First-principles data

Boltzmann equation in r2SCAN+U predicts that NiMnSb2O6 [C2/c] (remark: without scattering by spins) has a ratio of κ_ph along the most conductive direction to that along the least conductive (300 K, Boltzmann equation, r²SCAN+U) of 1.46, a lowest directional κ_L at 300 K (r2SCAN+U, phonon BTE) of 4.11 W m⁻¹ K⁻¹ and a r2SCAN+U direction-averaged lattice thermal conductivity κ_L at 300 K of 4.79 W m⁻¹ K⁻¹.

Boltzmann equation in the hybrid HSE06 predicts that ZnInGaTe4 [I-4] (temperature: 300) has a HSE06-BTE ⟨κ_l⟩ at 300 K of 4.24 W m⁻¹ K⁻¹, a κ_L along the lowest-κ direction at 300 K (HSE06, BTE) of 4.09 W m⁻¹ K⁻¹, an anisotropy factor κ_lat(max)/κ_lat(min) at T = 300 K from the BTE with the HSE06 hybrid functional of 1.06, a HSE06-BTE average phonon linewidth normalized by frequency at 300 K of 0.90 % and a relative weight of the Wigner coherence term in κ_lat at 300 K (BTE with the HSE06 hybrid functional) of 1.00 %.

DFT-r2SCAN predicts that ScTaC [P-3m1] has an E_f of -0.63 eV/atom.

DFT-r2SCAN predicts that AgCuVO4 [Pnma] has an average volume per atom of 11.9 Å³/atom.

Boltzmann equation in the hybrid HSE06, with Ag's mass set to 63.5 gives AgAl3As2Se2 [P-4m2] (temperature: 300, grain: 20, mass of: Ag, mass: 63.5) a proportion of lattice thermal conductivity due to interband phonon tunnelling at 300 K (Boltzmann transport, HSE06, modified mass for one element) of 2.88 %, a proportion of heat-carrying phonon scattering due to 4-phonon interactions at 300 K (Peierls-Boltzmann equation, HSE06 hybrid functional, one element assigned a different mass) of 21.0 %, a 50% heat accumulation mean free path Λ_50 at 300 K from the Boltzmann transport equation (HSE06, mass substitution on one element) of 22.9 nm, a lattice thermal conductivity along the a axis at 300 K from the Boltzmann transport equation using HSE06, with the mass of one element altered of 5.00 W m⁻¹ K⁻¹, a κ_ph,b (300 K, HSE06 BTE, modified mass for one atomic species) of 5.00 W m⁻¹ K⁻¹ and a lattice thermal conductivity along the c axis at 300 K (BTE, HSE06) with the atomic mass of one element altered of 1.96 W m⁻¹ K⁻¹.

HSEsol predicts that CdZn2Te3 [Imm2] has an average volume per atom of 29.8 Å³/atom.

DFT-HSE06 predicts that Sc4Hf3O12 [P-1] has a computed direct band gap of 6.09 eV.

DD-RSH-CAM with spin-orbit coupling gives ordered Mg0.4Hg0.2Zn0.4Se [I-4m2] a computed minimum direct energy gap less the fundamental gap with the dielectric-dependent range-separated hybrid DD-RSH-CAM of 0.00 eV.

Boltzmann equation in r2SCAN predicts that Y2SnSe [I4_1/amd] has a r2SCAN BTE coherent share of κ_lat at 300 K of 2.36 % and an average phonon broadening relative to mode frequency at 300 K from the BTE with the r2SCAN functional of 0.70 %.

DFT-r2SCAN gives Ba3Sn2N2 [P21/m] a r2SCAN plasma frequency of 2.02 eV, a r2SCAN resistivity of a square wire of width 8 nm at 300 K of 27.8 μΩ-cm, a phonon-limited resistivity at 77 K from the Ziman formula (r2SCAN) of 9.58 μΩ-cm, a τ_Drude (300 K, r2SCAN) of 21.3 fs, a temperature coefficient of the phonon-limited resistivity at 300 K in r2SCAN of 0.377 % per K and a resistivity anisotropy ρ_max/ρ_min of 46.69.

r2SCAN+rVV10 gives TlTeS [P1] an average volume per atom of 30.1 Å³/atom.

DFT-PBEsol predicts that Ba2PtIn3 [Cm] has a K_0 of 39 GPa.

DFT-r2SCAN gives the (001) surface plane of K2NiF4-type Sr2TiO4 an ionization potential of 4.18 eV.

DFT-r2SCAN gives Nd5Pb2Sn2 [Cmce] a shear modulus of 26 GPa and a modulus of elasticity of 66 GPa.

DFT-r2SCAN gives HgCd2 [I4/mmm] a hyperbolic bandwidth of 0.00 eV, a chroma C* of 5, a L* value of 91, a red–green coordinate a* of 0.00, a b* of -4 and a minimum plasma energy over polarizations of 7.95 eV.

DFT-PBEsol predicts that Cu2TiTe3 [C2/m] has a magnetic moment per atom of 0.00 Bohr magnetons per atom.

DFT-r2SCAN gives Lu4IrCd [F-43m] a shear modulus of 27 GPa and a modulus of elasticity of 72 GPa.

a calculation of effective masses (r2SCAN on HSE06's structure, without spin-orbit coupling) gives half-Heusler ZrNiSn an electron effective mass in the lightest direction of 0.60 m_e, an electron effective mass in the heaviest direction of 0.60 m_e, an electron DOS mass of 1.72 m_e, an interband spacing to the next-higher band at the electron band edge of 1.49 eV, a closest approach in energy of the next band to the lowest conduction band in the vicinity of the CBM of 1.43 eV and an abs(E_c↑ − E_c↓) of 0.00 eV. In experiments on ZrNiSn (F-43m), the electron mass is 2.9 mₑ (a density-of-states mass, with all three valleys, at 17 K, by angle-resolved photoemission, on a single crystal doped with antimony).

r2SCAN+U+rVV10 predicts that Li2Co3O6 [Cc] has a relative weight of four-phonon processes in the scattering of heat-conducting phonons at 300 K (r2SCAN+U Boltzmann transport) of 15.0 %, a MFP above which phonons contribute half of κ_L at 300 K from the Boltzmann transport equation with r²SCAN+U of 15.0 nm and an isotope effect (κ_pure − κ_nat)/κ_nat on the lattice thermal conductivity at 300 K (r2SCAN+U with dispersion) of 0.69 %.

DFT-r2SCAN gives the (111) surface plane of NiAl2 [Fm-3m] (ISPIN = 1) an electron work function of 4.16 eV.

AMSET without the carriers' screening of phonons (r2SCAN's bands fitted to HSE06's, with spin-orbit coupling) predicts that α-Zn2V2O7 has a POP share of the total electron scattering rate at 900 K (pure crystal) of 99 %, an n-type power factor anisotropy at 900 K (AMSET, best-axis peak over worst-axis value at the same doping) of 4.3, an AMSET-calculated best-axis power factor (PF) at 900 K, maximized over electron concentration of 2.5 μW/(cm K²), an electrical conductivity at an electron concentration of 10¹⁹ cm⁻³ and 900 K (AMSET) of 1 S/cm and an electron drift mobility μ computed using AMSET at a carrier density of 10¹⁹ cm⁻³ and 900 K of 1 cm² V⁻¹ s⁻¹.

r2SCANh predicts that chalcopyrite BeGeP2 has a computed band-gap energy of 1.64 eV.

evGW0 gives Sc4C3 [I-43d] a computed band-gap energy of 1.09 eV.

DFT-HSE06 gives Ba2P7Cl [P2_1/m] a magnetic moment per atom of 0.00 Bohr magnetons per atom.

DD-r2SCANH with spin-orbit coupling gives Ca2CdP2 [Cmc21] an E_g^dir − E_g (DD-r2SCANH) of 0.05 eV.

DFT-r2SCAN predicts that the (10-12) surface plane of Y5Si3C [P6_3/mcm] has an electron work function of 3.29 eV.

DFT-r2SCAN predicts that BiRuO4 [C2/c] has an E_f of -1.21 eV/atom.

strained cells' levels (r2SCAN, without spin-orbit coupling) predicts that Mg3HgS4 [P-43m] has a deformation potential constant E_1 for electrons of 2.2 eV.

DFT-r2SCAN predicts that TlYP2Se6 [P21] has a K_0 of 24 GPa.

Boltzmann equation in r2SCAN+U predicts that GaV3O8 [Cm] has a proportion of κ_lat due to intermode phonon tunnelling at 300 K (Boltzmann transport, r²SCAN+U) of 19.84 % and a mean phonon Γ/ω at 300 K (r2SCAN+U BTE) of 4.13 %.

Boltzmann equation in r2SCAN gives PtSnO4 [I4_1md] a r2SCAN BTE coherent share of κ_lat at 300 K of 2.39 %, an anisotropy factor κ_lat(max)/κ_lat(min) at T = 300 K from the BTE with the r2SCAN meta-GGA of 1.49, a lattice thermal conductivity along the least conductive direction at 300 K (BTE, r2SCAN) of 16.66 W m⁻¹ K⁻¹, an average phonon broadening relative to mode frequency at 300 K from the BTE with the r2SCAN functional of 0.85 % and an orientationally averaged κ_lat at 300 K from r2SCAN of 19.38 W m⁻¹ K⁻¹.

G0W0@r2SCAN (with r2SCAN's spin-orbit coupling added) predicts that KInTe2 [I4/mcm] has a computed E_g^dir (G0W0+SOC) of 2.45 eV and a computed energy difference between the lowest direct and fundamental quasiparticle gaps (G₀W₀ including spin–orbit coupling) of 0.37 eV.